{"compound": "YAgTe2", "space_group": "P-421m", "system": "(100) surface, 6.9 Å film", "method": "PBEsol", "electron affinity (EA) [eV]": 4.05}
{"compound": "CaCl2-type calcium bromide", "space_group": "Pnnm", "method": "PBEsol", "calculated energy gap [eV]": 4.50}
{"compound": "YAl₂InN₄", "space_group": "Cmmm", "method": "LDA", "remark": "doubtful: it includes the strain energy of another functional's geometry", "formation energy per atom [eV/atom]": -0.98}
{"compound": "SrCaPt₂Cd", "space_group": "Imm2", "system": "(010) slab, 5.8 Å thick", "method": "PBEsol", "DOS within ~0.2 eV of E_F [states/eV per atom]": 0.376}
{"compound": "CaAl2Si2-type BaCd₂As₂", "space_group": "P3̄m1", "system": "(101̄1) slab, 7.1 Å thick", "method": "HSE06", "electron affinity (EA) [eV]": 2.65}
{"compound": "TiMoWReS₈", "space_group": "Pmm2", "method": "optB88-vdW", "remark": "doubtful: it includes the strain energy of another functional's geometry", "energy relative to the composition-weighted average of TiMo₂ReS₈ and TiW₂ReS₈ in their Pmm2 forms [meV/atom]": 2.068}
{"compound": "marcasite-type ruthenium diantimonide", "method": "rVV10", "remark": "doubtful: it includes the strain energy of another functional's geometry", "formation energy per atom [eV/atom]": -0.13, "measured": "formation enthalpy -50.4 kJ/mol (give or take 0.016, by direct synthesis calorimetry)"}
{"compound": "rock salt lead(II) selenide", "system": "(001) slab, 9.3 Å thick", "method": "SCAN", "VBM depth below vacuum [eV]": 4.66}
{"compound": "TiTaAl₂", "space_group": "Amm2", "system": "neutral Al vacancy (VAl) (next to 4 Al, 6 Ta and 2 Ti), 24-atom host supercell, chemical potentials taken from the elemental phases", "method": "PBEsol", "E_f [eV]": 3.03}
{"compound": "osmium diselenide (OsSe₂)", "space_group": "Pnnm", "system": "(010) slab, 11.9 Å thick", "method": "PW91", "electron affinity (EA) [eV]": 4.89}
{"compound": "Ge2SnSi3N8", "space_group": "Cm", "method": "PET-OMat-S (machine-learned potential)", "atomic volume [Å³/atom]": 9.9}
{"compound": "Sr2ZrTiO6", "space_group": "I4/m", "system": "(100) surface, 11.1 Å film", "method": "LDA+U", "VBM depth below vacuum [eV]": 6.20}
{"compound": "Fe3C", "space_group": "Pnma", "system": "Mn substituting for Fe (13-fold site), 1 in 24", "method": "PBEsol", "lattice parameter along the a axis [Å]": 4.930, "b [Å]": 6.667, "lattice parameter c [Å]": 4.368, "doped-site bond distance d_avg, averaged over the 2 nearest neighbours [Å]": 1.958, "relative change in volume per atom [%]": -0.273}
{"compound": "TaMoS₂Te₂", "space_group": "P3m1", "method": "PBE+D3(BJ)", "remark": "doubtful", "DOS within ~0.4 eV of E_F [states/eV per atom]": 0.454}
{"compound": "MgRuN₂", "space_group": "R3m", "system": "(112̄0) slab, 4.9 Å thick", "method": "PBE", "work function φ [eV]": 4.02}
{"compound": "WPI", "space_group": "P6₃mc", "system": "freestanding sheet, number of layers: 3", "method": "PBE+D3(BJ)", "cleavage energy E_cl [J/m2]": 1.42}
{"compound": "Co₂PtNiAl₄", "space_group": "P4/mmm", "system": "(110) slab, 9.9 Å thick", "method": "PET-OMat-S (machine-learned potential)", "γ_surf [J/m2]": 1.72}
{"compound": "cobalt (Co)", "space_group": "Fm3̄m", "system": "(111) slab, 10.2 Å thick", "method": "PBE", "γ_surf [J/m2]": 2.14, "measured": "Co (Fm-3m): mean surface energy 1.95 J/m² (solid-vapour, near melting point)"}
{"compound": "HfTiN2", "space_group": "P4/nmm", "system": "(100) surface, 4.7 Å film", "method": "PBE", "work function φ [eV]": 3.50}
{"compound": "Ge₂Si₃", "space_group": "C2/m", "method": "PBE", "d_min (non-H atoms only) [Å]": 2.374}
{"compound": "LiFeP", "space_group": "P4/nmm", "system": "(100) surface, 5.5 Å film", "method": "r²SCAN+rVV10", "remark": "doubtful", "work function φ [eV]": 4.40}
{"compound": "rutile germania", "space_group": "P4₂/mnm", "system": "ε_biaxial = -2%, strain plane (001)", "method": "PBEsol", "lattice parameter along the a axis [Å]": 4.342, "lattice parameter c [Å]": 2.924, "measured": "unstrained GeO2 (P42/mnm): a = 4.396 Å (298 K, X-ray powder diffraction)"}
{"compound": "Ge₂SSe", "space_group": "P2₁/m", "system": "freestanding sheet, 1-layer", "method": "GLLB-SC", "calculated energy gap [eV]": 2.13, "measured": "bulk Ge2SSe (alloy, Pnma): band gap 1.28 eV (optical absorption)"}
{"compound": "ZnS", "space_group": "Cm", "method": "HSE06@PBE", "calculated maximum bandgap in the neighbourhood of the Fermi energy [eV]": 3.448, "calculated ε(lowest unoccupied) − ε(highest occupied) [eV]": 3.448, "measured": "ZnS (phase not stated): band gap 3.68 eV (300 K, direct)"}